* AlInAsSb (No. 156), uniaxially strained by -1% along [11-20]: DFT-LDA (remark: doubtful) average DOS within approximately ±0.2 eV of the Fermi level 0.045 states/eV per atom
* Co$_{3}$Mn (No. 123), +2% (001) biaxial strain: MEAM (force field) volume 11 Å^3/atom
* Hg$_{6}$SSe$_{5}$ (No. 146): DFT (PBEsol) (remark: without LO-TO splitting) ω$_{max}$(Γ) 242 cm^-1
* ordered Ge$_{0.5}$Si$_{0.5}$O$_{2}$ (No. 109): HSE06@PBE theoretical E$_{g}$ 4.5 eV
* Sc$_{2}$YLaO$_{6}$ (No. 146): DFT (PBEsol) lattice constant a 5.779 Å, lattice parameter c 14.82 Å, mass density 4.809 g/cm3, avg. NN distance r$_{NN}$ 2.137 Å
* PtCo$_{3}$Fe$_{4}$ (No. 65): DFT (PBEsol) lattice constant a 6.380 Å, b-axis length 7.696 Å, lattice parameter c 3.800 Å, mass density 10.60 g/cm3, avg. NN distance r$_{NN}$ 2.441 Å, min. Fe–1NN distance 2.388 Å
* VHf2S3Se3 (P3m1): vdW-DF-cx (remark: doubtful) average DOS within approximately ±0.2 eV of the Fermi level 0.222 states/eV per atom, electron spin polarization in an energy window around E$_{F}$ 72.98 %
* K2NiO2 (I4/mmm), -1.2% biaxial strain in the (001) plane: DFT (PBEsol) largest local magnetic moment (spin contribution) 1.201 μ_B, strain-induced change in total energy 1.247 meV per atom, mean in-plane stress σ$_{∥}$ (positive = tensile) -0.722 GPa
* GaInSSe (No. 160): PBE+D3(BJ) lattice constant a 3.802 Å, lattice parameter c 24.18 Å, mass density 4.863 g/cm3, avg. NN distance r$_{NN}$ 2.510 Å
* W$_{3}$Ta$_{2}$CN$_{4}$ (No. 8): PET-MAD-S 1.6 (machine-learned potential) (remark: without LO-TO splitting) ω$_{max}$(Γ) 545 cm^-1
* NbTiVO$_{6}$ (No. 8): revPBE theoretical E$_{g}$ 0.0 eV
* TaSiC$_{2}$ (No. 160): WC average DOS within approximately ±0.2 eV of the Fermi level 0.387 states/eV per atom, average band velocity magnitude at E$_{F}$ 3.700 10⁵ m/s
* Al$_{2}$Ga$_{2}$AsSb$_{3}$ (No. 160): r2SCAN meta-GGA conduction-band effective mass 0.13 m_0
* RbFeRhF6 (Imma): r2SCAN meta-GGA magnetization M 0.0 Bohr magnetons per atom
* Ni$_{3}$CoSi$_{4}$ (No. 146): DFT (PBEsol) density of states at the Fermi level 0.238 states/eV per atom
* PbSnO3 (Amm2): DFT (PBE) volume 15 Å^3/atom; vs lab value: PbSnO3 (Fd-3m): volume 15.39 Å³/atom (diffraction)
* NbTa$_{2}$N$_{3}$ (No. 26), +1.5% (100) biaxial strain: PET-OMat-S (machine-learned potential) volume 12 Å^3/atom
* Ga$_{2}$OTeI$_{2}$ (No. 25), in the Cr$_{2}$OTeI$_{2}$ lattice: r2SCAN meta-GGA average DOS within approximately ±0.2 eV of the Fermi level 0.310 states/eV per atom
* NaMn2InTe4 (I-42m): HSE06 hybrid DFT theoretical E$_{g}$ 2.4 eV
* tungstenite (tungsten disulfide) (No. 194), uniaxially strained by -2.25% along [11-20]: SevenNet-l3i5+D3(BJ) (machine-learned potential) strain-induced change in total energy 4.745 meV per atom, uniaxial stress σ (positive in tension) -3.913 GPa
* WNb$_{2}$Ta$_{2}$C$_{5}$ (No. 166): PET-OMat-S (machine-learned potential) volume 11 Å^3/atom
* NiCuAl2 (P4/mmm): DFT-LDA C$_{13}$ 144.2 GPa, C$_{33}$ 196.7 GPa, C$_{44}$ 124.1 GPa, Poisson's ratio from the Hill-averaged bulk and shear moduli 0.307, longitudinal sound velocity v$_{l}$ (polycrystalline) 6.515 km s⁻¹, speed of sound (shear waves, polycrystal) 3.438 km s⁻¹
* VGeO4 (Cmmm): PET-OMat-S (machine-learned potential) volume 10 Å^3/atom
* SiSn (C2/c), +1% biaxial strain in the (001) plane: r2SCAN meta-GGA theoretical E$_{g}$ 0.3 eV